{"compound": "triclinic Cu3FeSi8P12", "space_group": "P1, No. 1", "method": "r2SCAN meta-GGA", "enthalpy of formation [eV/atom]": -0.25}
{"compound": "PrCo2Ge2", "space_group": "I4/mmm", "system": "no spin", "method": "r2SCAN meta-GGA", "enthalpy of formation [eV/atom]": -0.50}
{"compound": "triclinic ZnCu24Ba7O32", "space_group": "P1, No. 1", "method": "r2SCAN+U", "enthalpy of formation [eV/atom]": -1.27}
{"compound": "hexagonal TlPd2Te", "space_group": "P-6m2, No. 187", "method": "r2SCAN+rVV10", "enthalpy of formation [eV/atom]": -0.29}
{"compound": "monoclinic AlSrSiN3", "space_group": "P21, No. 4", "method": "HSE06+D3", "enthalpy of formation [eV/atom]": -1.49}
{"compound": "cubic Al4Sb3N", "space_group": "P-43m, No. 215", "method": "r2SCAN meta-GGA", "enthalpy of formation [eV/atom]": -0.23}
{"compound": "monoclinic Cd16Mg7BaSe16S8", "space_group": "Pm, No. 6", "method": "HSEsol", "enthalpy of formation [eV/atom]": -1.00}
{"compound": "cubic NbRu2Si", "space_group": "Fm-3m, No. 225", "method": "r2SCAN meta-GGA", "enthalpy of formation [eV/atom]": -0.49}
{"compound": "moncheite (PtTe2)", "method": "r2SCAN+rVV10", "enthalpy of formation [eV/atom]": -0.43, "experiment": "formation enthalpy -81 kJ/mol (powder, 298.15 K, calorimetry)"}
{"compound": "orthorhombic Ni4Y3Si4", "space_group": "Immm, No. 71", "method": "r2SCAN meta-GGA", "enthalpy of formation [eV/atom]": -0.85}
{"compound": "monoclinic GaF3", "space_group": "C2/m, No. 12", "method": "r2SCAN meta-GGA", "enthalpy of formation [eV/atom]": -2.82, "experiment": "GaF3 (R-3c): formation enthalpy -1163.2 kJ/mol (298 K)"}
{"compound": "tetragonal Zn9Ag2Ca", "space_group": "I41/amd, No. 141", "method": "r2SCAN meta-GGA", "enthalpy of formation [eV/atom]": -0.16}
{"compound": "trigonal RhLaTeO6", "space_group": "P-31c, No. 163", "method": "HSE06 hybrid DFT", "enthalpy of formation [eV/atom]": -1.83}
{"compound": "tetragonal CoThSi3", "space_group": "I4mm, No. 107", "method": "r2SCAN meta-GGA", "enthalpy of formation [eV/atom]": -0.64}
{"compound": "LaTaO4", "space_group": "Pbcm", "method": "r2SCAN meta-GGA", "enthalpy of formation [eV/atom]": -3.50}
{"compound": "monoclinic SrZnS2O6", "space_group": "P21/c, No. 14", "method": "r2SCAN meta-GGA", "enthalpy of formation [eV/atom]": -1.86}
{"compound": "tetragonal TlTaTi2", "space_group": "P4/mmm, No. 123", "method": "r2SCAN meta-GGA", "enthalpy of formation [eV/atom]": -0.04}
{"compound": "trigonal Ca4Sr2N3Cl3", "space_group": "P-3m1, No. 164", "method": "r2SCAN meta-GGA", "enthalpy of formation [eV/atom]": -1.76}
{"compound": "Ag3SF", "space_group": "R3", "method": "r2SCAN meta-GGA", "enthalpy of formation [eV/atom]": -0.56}
{"compound": "rock-salt SnSe", "space_group": "Fm-3m", "method": "r2SCAN+rVV10", "enthalpy of formation [eV/atom]": -0.44, "experiment": "SnSe (Pnma): formation enthalpy -21.7 kcal/mol (298 K, hot-zone calorimetry)"}
{"compound": "cubic PdV6Ge", "space_group": "Pm-3, No. 200", "method": "r2SCAN meta-GGA", "enthalpy of formation [eV/atom]": -0.24}
{"compound": "triclinic ordered Mg0.9375Hg0.0625Ge0.5Si0.5N2", "space_group": "P1, No. 1", "method": "r2SCANh", "enthalpy of formation [eV/atom]": -0.94}
{"compound": "BaSm4Si3O12Se", "space_group": "P-6", "method": "r2SCAN meta-GGA", "enthalpy of formation [eV/atom]": -3.39}
{"compound": "orthorhombic V2MgO5", "space_group": "Cmcm, No. 63", "method": "r2SCAN+U+rVV10", "enthalpy of formation [eV/atom]": -2.61}